BaCu8P4 (I4/m): calculated and measured properties

Volume: calculated: GGA-PBE 15.58 Å³/atom; r²SCAN 15.18 Å³/atom | experiment: 15.49 Å³/atom (diffraction)